First-principles data

Q: What does LDA give for Fe2CoNi (P4/mmm) (-0.5% biaxial strain in the (001) plane)?
A: The net magnetic moment is 1.94 μB per atom.

Q: What does revPBE give for L10 NiFe (P4/mmm, No. 123) (uniaxially strained by +1.5% along [001], zero transverse strain)?
A: The net magnetic moment is 1.65 μB per atom.
Experiment gives unstrained Fe0.5Ni0.5 (alloy, Fm-3m) a saturation moment per atom of 1.65 μB (magnetisation).

Task: estimate the GGA-PBEsol result for Fe<sub>5</sub>Mn (P-3m1, No. 164) (remark: doubtful).
Answer: net magnetic moment 0.86 μB per atom

Q: What does RPBE give for Fe<sub>3</sub>O<sub>2</sub>F<sub>4</sub> (Pmn2<sub>1</sub>, No. 31) (remark: not the ground state)?
A: The net magnetic moment is 1.56 μB per atom.

Task: estimate the WC result for PtNiCu<sub>3</sub> (R3m, No. 160) (under biaxial strain of +3% in the (0001) plane).
Answer: net magnetic moment 0.08 μB per atom

Q: What does GGA-PBE give for CoAg2Cu (R3m)?
A: The net magnetic moment is 0.42 μB per atom.

Task: estimate the GGA-PBEsol result for CoPtCu (P3m1) (remark: not the ground state).
Answer: net magnetic moment 0.00 μB per atom

Task: estimate the PBE+U result for Sr2Mn2VF12 (P-1).
Answer: net magnetic moment 0.65 μB per atom

Task: estimate the HSE result for SbFeO3 (R3c) (+1% biaxial strain in the (0001) plane).
Answer: net magnetic moment 0.00 μB per atom

Task: estimate the r²SCAN result for Fe<sub>3</sub>RhN (Pm-3m, No. 221) (under biaxial strain of +0.8% in the (111) plane).
Answer: net magnetic moment 1.93 μB per atom
In experiments on unstrained Fe3RhN (Pm-3m), the saturation moment per atom is 1.66 μB (powder, saturation magnetisation).

Task: estimate the MS2 result for VPt<sub>2</sub>Se<sub>4</sub>Te<sub>2</sub> (P-3m1, No. 164) (under 4 GPa).
Answer: net magnetic moment 0.18 μB per atom

Q: What does r²SCAN give for Ce<sub>3</sub>In (Pm-3m, No. 221)?
A: The net magnetic moment is 0.98 μB per atom.

Task: estimate the GGA-PBEsol result for W<sub>3</sub>VS<sub>5</sub>Se<sub>3</sub> (P3m1, No. 156).
Answer: net magnetic moment 0.06 μB per atom

Task: estimate the LDA result for Mn2AuGa (P4/mmm).
Answer: net magnetic moment 0.00 μB per atom

Q: What does r²SCAN give for VNbS<sub>4</sub> (P-6m2, No. 187) (remark: doubtful)?
A: The net magnetic moment is 0.16 μB per atom.

Task: estimate the TPSS result for B35 FeGe (ferromagnetic order).
Answer: net magnetic moment 0.69 μB per atom
In the lab, FeGe (B20, P213) shows a saturation moment per atom of 0.5 μB (bulk, field-saturated helimagnet).

Task: estimate the vdW-DF2 result for Ru<sub>3</sub>Si (Fm-3m, No. 225).
Answer: net magnetic moment 0.39 μB per atom

Task: estimate the r²SCAN result for CaAg<sub>2</sub>CrF<sub>7</sub> (Ima2, No. 46).
Answer: net magnetic moment 0.27 μB per atom

Task: estimate the HSEsol result for α-BiFeO<sub>3</sub> (under biaxial strain of +3% in the (0001) plane).
Answer: net magnetic moment 0.00 μB per atom
When BiFeO3 (perovskite) is measured, the saturation moment per atom is 0.01 μB (in a saturating field, 5 K, weak ferromagnetism of canted antiferromagnet, epitaxial film, SQUID magnetometry).

Q: What does r²SCAN give for CrSe (F-43m, No. 216)?
A: The net magnetic moment is 2.00 μB per atom.

Q: What does PW91 give for KNaFeF<sub>4</sub> (Amm2, No. 38)?
A: The net magnetic moment is 0.00 μB per atom.

Task: estimate the GGA-PBE result for a 2D sheet of NiO<sub>8</sub>I<sub>2</sub>.
Answer: net magnetic moment 0.18 μB per atom

Task: estimate the GGA-PBE result for Ru<sub>2</sub>FeNi (C2/m, No. 12) (+2.4% equibiaxial strain in (001), other strain components zero).
Answer: net magnetic moment 0.58 μB per atom

Q: What does LDA give for PtPdNi2 (R3m)?
A: The net magnetic moment is 0.47 μB per atom.

Q: What does r²SCAN give for Sr<sub>2</sub>FeOsO<sub>6</sub> (I4/mmm, No. 139) (remark: doubtful)?
A: The net magnetic moment is 0.76 μB per atom.

Task: estimate the revPBE result for RuRh (Cmmm, No. 65) (at the lattice parameters of RuAg).
Answer: net magnetic moment 0.40 μB per atom

Q: What does GGA-PBEsol give for Hf<sub>4</sub>Cr<sub>3</sub>N<sub>7</sub> (C2/m, No. 12)?
A: The net magnetic moment is 0.50 μB per atom.

Q: What does GGA-PBE give for gupeiite (Fe<sub>3</sub>Si)?
A: The net magnetic moment is 1.25 μB per atom.
Measurements on Fe3Si (Fm-3m) find a saturation moment per atom of 1.2 μB (DO3, extrapolated to 0 K).

Q: What does SCAN give for Bi2FeAlO6 (R3)?
A: The net magnetic moment is 0.50 μB per atom.

Task: estimate the GGA-PBEsol result for TiV3O8 (Cm) (-2.4% biaxial strain in the (001) plane).
Answer: net magnetic moment 0.25 μB per atom

Q: What does PBE+U give for LiMn<sub>3</sub>O<sub>6</sub> (Cm, No. 8)?
A: The net magnetic moment is 1.00 μB per atom.

Task: estimate the GGA-PBE result for KFeCr2O8 (C2/m) (-2% biaxial strain in the (001) plane).
Answer: net magnetic moment 0.42 μB per atom